We ran PBE+D3(BJ) on ZrHfGe₂O₈ (Pmm2) (at a pressure of 8 GPa) and found that its length of lattice vector a is 3.373 Å, its b is 3.442 Å, its unit-cell parameter c is 10.52 Å, its mass density is 7.381 g/cm^3, its mean nearest-neighbour (NN) spacing is 1.941 Å and its distance from germanium to the closest atom in its first coordination shell is 1.891 Å. We ran MACE-MPA-0 (machine-learned potential) on YGdSi₄ (I4̄m2) and found that its second-order elastic constant C44 is 40.37 GPa, its Poisson's ratio from the Hill-averaged bulk and shear moduli is 0.321, its polycrystalline P-wave velocity is 5.147 km/s, its transverse wave speed c_T in a polycrystalline solid is 2.641 km/s and its elastic Debye temperature θ_D is 329.3 K. When Ti2CN (R-3m) (+2.25% biaxial strain in the (0001) plane, other dimensions held) is calculated with PBEsol, the density of states within about 0.2 eV of the Fermi energy is 0.322 states/eV per atom and the mean carrier speed at the Fermi energy is 6.058 10⁵ m/s. When Sc2Ru3Fe3C2 (P-4m2) is calculated with r²SCAN (remark: doubtful), the E_form is -0.17 eV/atom. When Al₂MgO₄ (Imma) (+2.4% (010) biaxial strain, out-of-plane dimension fixed) is calculated with PET-OMat-S (machine-learned potential) (remark: without LO-TO splitting), the maximum zone-center phonon frequency (no LO-TO splitting) is 699 cm⁻¹. When unstrained Al2MgO4 (cubic spinel, Fd-3m) is measured, the highest zone-centre phonon is 768 cm⁻¹ (single crystal, confocal Raman). When ZrGe₂SiO₈ (Cmmm) (ε_biax = +0.8% in the (001) plane) is calculated with PBEsol, the first-shell Ge bond distance (max.) is 1.932 Å and the lattice strain Δd/d_0 of the (001) planes is -0.474 %. We ran LDA on Al₂GaIn₂N₅ (R3m) and found that its computed lowest direct band-gap energy E_dir is 0.939 eV. We ran TPSS on cubic HfSrO₃ and found that its computed lowest direct band-gap energy E_dir is 4.191 eV. Experimentally, HfSrO3 (Pnma) has a band gap of 6.1 eV (film, spectroscopic ellipsometry). We ran revPBE on CaSrHf2O6 (P4/mmm) (remark: doubtful: it includes the strain energy of another functional's geometry) and found that its E_form is -3.15 eV/atom. We ran PBE+SOC on a two-dimensional (2D) nanosheet of NiSe (under an in-plane biaxial strain of +4%) and found that its computed band gap is 0.00 eV. When NbBaSb₂ (I4/mmm) (at the lattice parameters of BaWSb₂) is calculated with PBEsol (remark: doubtful), the density of states within about 0.2 eV of the Fermi energy is 0.563 states/eV per atom. When GaInN₂ (P3m1) is calculated with GW (G₀W₀@PBE), the computed band gap is 0.95 eV. Experiment gives In0.5Ga0.5N (alloy, wurtzite, P63mc) a band gap of 1.75 eV (film, 295 K, optical absorption). When L12 Rh₃Nb is calculated with PBE, the density of states within about 0.2 eV of the Fermi energy is 0.591 states/eV per atom, the mean carrier speed at the Fermi energy is 5.094 10⁵ m/s, the polycrystalline shear modulus in the Voigt-Reuss-Hill approximation is 148.0 GPa, the Young's modulus (Voigt–Reuss–Hill average) is 371.4 GPa, the second-order elastic constant C11 is 399.1 GPa and the second-order elastic constant C12 is 179.4 GPa. When AlSc₄InSb₆ (Cm) is calculated with PBE, the electron effective mass is 0.61 mₑ. When HfV₄CN₄ (R3m) is calculated with MACE-MPA-0 (machine-learned potential), the cell volume per atom is 9.4 Å3/atom. When MnMg (Pm3̄m) is calculated with LDA (remark: not the ground state), the density of states within about 0.2 eV of the Fermi energy is 0.882 states/eV per atom, the mean carrier speed at the Fermi energy is 2.737 10⁵ m/s, the spin polarisation of the electronic states near the Fermi level is -31.06 % and the maximum local spin moment is 3.150 μ_B.